V2Se3 (R-3c)
functional: DFT (PBEsol)
remark: not the ground state; doubtful; without LO-TO splitting
top optical phonon: 303 cm⁻¹

tetragonal As1 La2 Te1 (P4/mmm, no. 123)
functional: hybrid DFT (HSE06)
density of states within about 0.2 eV of the Fermi level: 0.304 states/eV per atom
mean Fermi velocity: 8.330 10⁵ m/s

Cd3Zn3Se5Te (P3m1)
functional: PET-MAD-S 1.6 (machine-learned potential)
shear modulus (Hill average): 20.01 GPa
Young's modulus (Hill average): 53.06 GPa
elastic constant C11: 77.11 GPa
elastic constant C12: 37.55 GPa
elastic constant C13: 33.08 GPa
elastic constant C33: 96.86 GPa

ZrHfTiO (Immm)
functional: vdW-DF2
density of states within about 0.4 eV of the Fermi level: 0.626 states/eV per atom
energy of mixing from ZrTi2O and ZrHf2O in the Cmmm structure: -3.536 meV/atom

rhombohedral silver magnesium mercury fluoride (Ag2MgHgF6) (R-3, no. 148)
functional: DFT (r2SCAN)
mean electron mass: 0.48 electron masses

Hf3NbC4 (P4/mmm)
functional: SCAN
volume: 12.0 Å³ per atom

monoclinic Br2 Co1 F2 K2 (C2/m, no. 12), -1% biaxial strain in the (001) plane
functional: hybrid DFT (HSE06)
remark: without LO-TO splitting
top optical phonon: 472 cm⁻¹

tetragonal Mg-Sc-Pd compound Mg2ScPd3 (P4/mmm, no. 123)
functional: BEEF-vdW
volume: 17.2 Å³ per atom

monoclinic zirconium titanium bromide (ZrTiBr8) (P2, no. 3)
functional: optB88-vdW
volume: 30.9 Å³ per atom

orthorhombic Cr-Ni compound CrNi5 (Cmmm, no. 65)
functional: MGGAC
theoretical band gap: 0.00 eV

monoclinic aluminum gallium selenide (AlGa3Se6) (Cm, no. 8)
functional: r2SCAN+SOC
energy of formation: -0.77 eV per atom

tetragonal lithium fluoride (LiF) (I4/mmm, no. 139)
functional: vdW-DF3-opt2
remark: without LO-TO splitting
top optical phonon: 459 cm⁻¹
experimental value: LiF (Fm-3m): highest zone-centre phonon 305.2 cm⁻¹

hexagonal strontium platinum oxide (SrPtO3) (P6_3mc, no. 186)
functional: LMBJ
hole mass (harmonic mean over directions): 2.610 m_e

monoclinic Mn-Fe-Ir-Al compound MnFeIr6Al4 (C2/m, no. 12)
functional: DFT (PBEsol)
theoretical band gap: 0.00 eV

AlB2N3 (P3m1), +1% biaxial strain in the (11-20) plane
functional: DFT-LDA
theoretical band gap: 2.92 eV

monoclinic Mn2 S3 Te1 Zn2 (Pm, no. 6)
functional: DFT (r2SCAN)
volume: 21.7 Å³ per atom

hexagonal GaTe (P63/mmc), +2.4% uniaxial strain along [1-100], other dimensions held
functional: r2SCAN+D3(BJ)
remark: without LO-TO splitting
top optical phonon: 284 cm⁻¹
experimental value: GaTe (P63/mmc): highest zone-centre phonon 287 cm⁻¹ (by Raman spectroscopy, on a film)

cubic lithium yttrium palladium germanide (LiYPdGe) (F-43m, no. 216)
functional: hybrid DFT (HSE06)
theoretical band gap: 0.62 eV

HfCl4 (I-42m), on the lattice of TiCl4
functional: HSE06+D3
theoretical smallest direct gap: 6.448 eV

monoclinic Cd2 Mg1 O2 S2 Zn1 (Pm, no. 6)
functional: MACE-MPA-0 (machine-learned potential)
volume: 18.7 Å³ per atom

hexagonal manganese germanide (Mn2Ge) (P6_3/mmc, no. 194), -0.5% biaxial strain in the (0001) plane
functional: r2SCAN+rVV10
density of states within about 0.2 eV of the Fermi level: 0.450 states/eV per atom
spin polarisation near the Fermi level: -10.47 %
largest spin moment on one atom: 3.405 μB
energy relative to the unstrained cell: 0.543 meV/atom
mean in-plane stress, positive in tension: -1.619 GPa

tetragonal Mg-Mn-Ti compound Mg2Mn2Ti (I4/mmm, no. 139)
functional: DFT (r2SCAN)
remark: doubtful
density of states within about 0.2 eV of the Fermi level: 0.594 states/eV per atom
spin polarisation near the Fermi level: -23.41 %
largest spin moment on one atom: 3.681 μB

tetragonal scandium aluminum nitride (ScAl4N5) (I-4m2, no. 119)
functional: DFT-LDA
hole mass (harmonic mean over directions): 1.305 m_e

BaAg2TiF8 (P2/m), -0.75% biaxial strain in the (100) plane
functional: r2SCAN+rVV10
theoretical band gap: 2.01 eV